DFT results

## hexagonal tungsten(IV) selenide (space group P6₃/mmc, hexagonal), in the unit cell of WS₂
HSE06 results
theoretical VBM–CBM gap: 1.13 eV
measured: unstrained WSe2 (2H, P63/mmc): band gap = 1.2 eV

## tetragonal CaPbSn₂O₆ (space group P4/mmm, tetragonal)
HSE06@PBE results
theoretical VBM–CBM gap: 3.43 eV